Compound  Space group  Case  Theory  Remark  Result  observed
CmNi2  Fd-3m  -  DFT (PBEsol)  not the ground state  energy of formation -0.44 eV per atom  -
CdZnSeTe  P3m1  -4.5% biaxial strain in the (0001) plane  DFT (PBEsol)  without LO-TO splitting  top optical phonon 233 cm⁻¹  -
Ag₂HgGeS₂Se₂  C2  -  MS1  -  calculated band gap 0.22 eV  -
CsKAg₂ZrS₄  P2  biaxially strained by +2.4% in the (010) plane, cell otherwise fixed  hybrid DFT (HSE06)  -  calculated smallest direct gap 3.439 eV  -
Lu₅In  P4/mmm  -  optB88-vdW  -  density of states within about 0.2 eV of the Fermi level 1.081 states/eV per atom  -
In₃AsS₃  Cm  -  r²SCAN+D4  -  calculated smallest direct gap 0.837 eV  -
LaPdGa  C2/m  -  r²SCAN+rVV10  -  energy of formation -0.84 eV per atom  -
ZnO₂ (zinc peroxide)  Pa3̄  -  PET-OMat-S (machine-learned potential)  -  volume 10.1 Å³ per atom  -
AgHg₂I₅  P1  -  DFT (r2SCAN)  -  volume 42.5 Å³ per atom  -
GaAl₂As₃  I4̄m2  under 2 GPa  hybrid DFT (HSE06)  -  calculated smallest direct gap 2.204 eV  -
Sr₃Ti₂ZrO₉  P3̄m1  -  MACE-MPA-0 (machine-learned potential)  -  elastic constant C44 101.7 GPa; Poisson's ratio (Hill average) 0.253; longitudinal speed of sound in a polycrystal 7.566 km/s; transverse speed of sound in a polycrystal 4.353 km/s; elastic Debye temperature 611.0 K  -
Ag₆AsPS₈  Pm  -0.8% uniaxial deformation along [100]  CHGNet 0.3.0 (machine-learned potential)  without LO-TO splitting  top optical phonon 374 cm⁻¹  -
ordered RbNa₀.₅Li₀.₅S  P4̄m2  -  DFT (PBEsol)  -  elastic Debye temperature 242.8 K  -
KAg₃ZrSe₄  P4̄3m  -0.8% uniaxial deformation along [110]  DFT (PBEsol)  -  energy relative to the unstrained cell 0.011 meV/atom; uniaxial stress, positive in tension -0.013 GPa  -
LaAuSi  P6₃mc  -  OFR2  -  volume 22.7 Å³ per atom  -
Na₂BiInTe₄  P2/m  -  AM05  doubtful: it includes the strain energy of another functional's geometry  energy of formation -0.51 eV per atom  -
Zr2TiFe3  R-3m  -  DFT (PBEsol)  -  energy of formation -0.30 eV per atom  -
ordered Mg₀.₅Zn₀.₅SnAs₂  I4̄  +1% equibiaxial strain in (100)  DFT (r2SCAN)  without LO-TO splitting  top optical phonon 302 cm⁻¹  -
Nb₅Zn  P6̄2m  -  DFT (PBEsol)  without LO-TO splitting  top optical phonon 233 cm⁻¹  -
Bi₄P₂S₃  P3̄m1  -  rVV10  -  elastic constant C33 54.99 GPa; elastic constant C44 29.23 GPa; Poisson's ratio (Hill average) 0.237  -
Bi4TeSO12  C222  -  DFT (r2SCAN)  -  mean electron mass 0.64 electron masses  -
TiB₃N₄  Pm  -  DFT (PBEsol)  -  density of states within about 0.2 eV of the Fermi level 0.206 states/eV per atom; shear modulus (Hill average) 168.7 GPa; Young's modulus (Hill average) 415.3 GPa; Poisson's ratio (Hill average) 0.231; longitudinal speed of sound in a polycrystal 11.44 km/s; transverse speed of sound in a polycrystal 6.762 km/s  -
ordered Cd₀.₂Zn₀.₈S₀.₂Te₀.₈  I4̄  -  MACE-MPA-0 (machine-learned potential)  -  lowest optical phonon at the zone centre (negative if imaginary) 54.61 cm⁻¹  -
Al2CN2O2  P63/mmc  -  HLE16  -  hole mass (harmonic mean over directions) 1.704 m_e  -
HfCuSi2  P4/nmm  +1.2% biaxial strain in the (001) plane  DFT (PBEsol)  -  volume 15.0 Å³ per atom  -
NbMo₃C₂N₂  P3̄m1  -  DFT (r2SCAN)  -  volume 10.4 Å³ per atom  -
YPdAuAg  F222  -  hybrid DFT (HSE06)  -  volume 18.9 Å³ per atom  -
OsPdSb  F4̄3m  -  DFT (PBEsol)  without LO-TO splitting  top optical phonon 222 cm⁻¹  -
V₃Ta₂MoC₆  P4mm  -  HSE12  -  calculated band gap 0.00 eV  -
ordered Mg₀.₄Zn₀.₂Cd₀.₄S  Imm2  -  DFT (r2SCAN)  -  density 3.599 g/cm³; mean distance to the nearest neighbour 2.423 Å; lattice constant a 4.013 Å; lattice constant b 20.09 Å; lattice constant c 5.714 Å; mean distance from Zn to its 4 nearest neighbours 2.357 Å  -
Au  Fm-3m  -1.5% uniaxial strain along [001]  PET-MAD-S 1.6 (machine-learned potential)  -  volume 17.8 Å³ per atom  unstrained Au (Fm-3m): volume 16.88 Å³/atom (293 K, diffraction)
PtSi₂  Pnnm  -  DFT-LDA  -  volume 15.6 Å³ per atom  -